GGA-PBEsol predicts that Mo2SbP in P-6m2 has an energy of formation of -0.25 eV/atom.
WC gives ScAlN2 in P3m1 (-1.2% biaxial strain in the (0001) plane) a calculated smallest direct gap of 3.077 eV.
LDA gives TiAg2In in Fm-3m a volume of 16.9 Å³/atom.
r²SCAN gives LaRhGa3 in I4mm an elastic constant C33 of 143.9 GPa, an elastic constant C44 of 35.51 GPa, a Drude plasma energy (mean over directions) of 4.956 eV, a Drude plasma energy (in the basal plane) of 5.353 eV, a Drude plasma energy (along c) of 4.049 eV and a resistivity times mean free path, ρλ (mean over directions) of 11.99 10⁻¹⁶ Ω m².
MACE-MPA-0 (machine-learned potential) gives rock salt LuS a volume of 19.7 Å³/atom. Experiment gives LuS (Fm-3m) a volume of 18.82 Å³/atom (diffraction).
GGA-PBEsol gives Ta2Si in I4/mcm (at 16 GPa) a volume of 14.9 Å³/atom.
GGA-PBEsol gives GaAl3As4 in P-43m a shear modulus (Hill average) of 40.05 GPa, a Young's modulus (Hill average) of 101.2 GPa, an elastic constant C11 of 107.7 GPa, an elastic constant C12 of 53.25 GPa and an elastic constant C44 of 51.87 GPa.
GGA-PBE gives HfTi2C2N in P-3m1 (remark: doubtful: it includes the strain energy of another functional's geometry) an energy of formation of -1.22 eV/atom.
PBE0@PBE gives antifluorite Li2Se in Fm-3m a calculated smallest direct gap of 5.097 eV.
LDA predicts that perovskite-type YRh3B in Pm-3m has a volume of 14.0 Å³/atom. Measurements on YRh3B (Pm-3m) find a volume of 14.44 Å³/atom (diffraction).
optB86b-vdW gives α-rhombohedral B (-3% biaxial strain in the (0001) plane) (remark: doubtful) a mean electron mass of 0.99 m_e. In experiments on unstrained B (β-rhombohedral, R-3m), the electron mass is 4.5 m_e.
GFN1-xTB (tight binding) predicts that 2H-SiC in P63mc (+1.6% biaxial strain in the (11-20) plane) has a volume of 11.6 Å³/atom. Experimentally, unstrained SiC (P63mc) has a volume of 10.34 Å³/atom (diffraction).
GGA-PBEsol predicts that Ga2AlP2Sb in I-4m2 has a hole mass (harmonic mean over directions) of 0.162 m_e, a shear modulus (Hill average) of 40.98 GPa, a Young's modulus (Hill average) of 103.4 GPa, an elastic constant C11 of 138.2 GPa and an elastic constant C12 of 27.93 GPa.
PW91 gives LuTl3 in Pm-3m a volume of 27.0 Å³/atom. Experimentally, it has a volume of 24.94 Å³/atom (diffraction).
GGA-PBEsol gives face-centered cubic Ru (remark: doubtful) a density of 12.55 g/cm³. Experiment gives Ru (hexagonal close packed, P63/mmc) a density of 12.2 g/cm³.
LDA gives Al3InSb4 in P-43m a calculated band gap of 0.89 eV.